DFT results

Cu₂GaAlSe₄ in I4̄ by r2SCAN+rVV10 → average volume per atom 21.4 Å³ per atom
Lu2ZrO5 in C2/c by r²SCAN → Wulff-averaged surface energy 1.34 J/m2, Wulff area fraction of the main facet family 36 %, flatness of the equilibrium crystal habit 1.15, elongation of the equilibrium morphology 1, equilibrium morphology sphericity 0.914, formation energy at a particle size of 5 nm -3.614 eV/atom
W₇Mo₅(110) surface in Cmmm by r²SCAN → γ_surf 3.68 J/m2
Bi₄Te₃S₃ in R3m by r2SCAN+D4 → calculated electronic band gap 0.57 eV [experiment: Bi2Te1.5S1.5 (alloy, R-3m): band gap = 0.2 eV (ARPES at 10-80 K)]